{"compound": "CdMgO3Zn", "space_group": "P3m1, #156", "system": "+4.5% strain along [0001], no Poisson relaxation", "method": "GGA-PBE", "calculated Eg^dir [eV]": 0.409}
{"compound": "INa3O", "space_group": "Pm-3m, #221", "method": "GW (G0W0@PBE)", "calculated Eg^dir [eV]": 3.205}
{"compound": "Sb2STe2", "system": "sheet, +0.75% biaxial strain in its plane", "method": "PBE+D2", "calculated Eg^dir [eV]": 0.874}
{"compound": "GeTi2O6", "space_group": "C222", "method": "r²SCAN", "calculated Eg^dir [eV]": 4.224}
{"compound": "Pb2SSe", "space_group": "P4/mmm, #123", "system": "uniaxially strained by +3% along [001]", "method": "GGA-PBEsol", "remark": "doubtful: the gap is so narrow that the bands may be crossed or inverted", "calculated Eg^dir [eV]": 0.110, "experimental value": "unstrained PbS0.5Se0.5 (alloy, Fm-3m): band gap 0.33 eV (300 K)"}
{"compound": "karrooite (MgO5Ti2)", "space_group": "Cmcm, #63", "system": "biaxially strained by -2% in the (100) plane", "method": "GGA-PBE", "calculated Eg^dir [eV]": 2.803, "experimental value": "unstrained MgO5Ti2 (pseudobrookite, Cmcm): band gap 3.4 eV"}
{"compound": "BiKO6Ti2", "space_group": "Fm-3m, #225", "system": "constrained to the KBiZr2O6 lattice", "method": "HSEsol", "calculated Eg^dir [eV]": 2.101, "experimental value": "unstrained K0.5Bi0.5TiO3 (alloy, P4mm): optical gap 3.01 eV (ceramic, direct-gap Tauc plot, UV-visible Tauc plot)"}
{"compound": "Au6Cs4S5", "space_group": "P31m, #157", "system": "biaxially strained by +3% in the (0001) plane", "method": "PBEsol+D3(BJ)", "remark": "doubtful: it relaxed to a cell whose proportions differ from the given one's by over 8%", "calculated Eg^dir [eV]": 2.131}
{"compound": "Te-I", "system": "biaxially strained by +1% in the (0001) plane", "method": "GW (G0W0@PBEsol)", "calculated Eg^dir [eV]": 0.544, "experimental value": "unstrained Te (P3221): band gap 0.33 eV (single crystal, 10 K, absorption edge fitted with exciton theory)"}
{"compound": "AlN", "space_group": "P63/mmc, #194", "method": "GW (G0W0@PBE)", "calculated Eg^dir [eV]": 3.952, "experimental value": "AlN (F-43m): smallest direct gap 5.93 eV (film, spectroscopic ellipsometry)"}
{"compound": "B3N4Sc", "space_group": "Amm2, #38", "method": "HSE", "calculated Eg^dir [eV]": 1.786}
{"compound": "AlO4P", "space_group": "I-4, #82", "method": "PBE+D3", "calculated Eg^dir [eV]": 5.886}
{"compound": "KThCuS3", "space_group": "Cmcm", "method": "HSE", "calculated Eg^dir [eV]": 3.037, "experimental value": "optical gap 2.95 eV (at an unstated temperature, by optical spectroscopy)"}
{"compound": "C6GeSi5", "space_group": "P3m1, #156", "system": "biaxially strained by -1.5% in the (0001) plane", "method": "HSE06@PBE", "calculated Eg^dir [eV]": 4.153}
{"compound": "AlAs8Ga4In3", "space_group": "Pm, #6", "system": "biaxially strained by +2% in the (001) plane", "method": "PBE0", "calculated Eg^dir [eV]": 1.119}
{"compound": "O4WZn", "space_group": "P2/c, #13", "method": "HSE06@PBE", "calculated Eg^dir [eV]": 4.610}